Computed values

In9Co2K (P6/mmm) by r2SCAN -> cell length a 8.759 angstrom, unit cell dimension c 4.236 angstrom, theoretical density 7.023 g/cm^3, average distance from each atom to its closest neighbor 2.787 angstrom, minimum first-shell coordination distance d_min of K 3.820 angstrom, largest K–ligand distance in the first coordination shell 4.380 angstrom [measured: a = 8.791, c = 4.236 Å (293 K, diffraction)]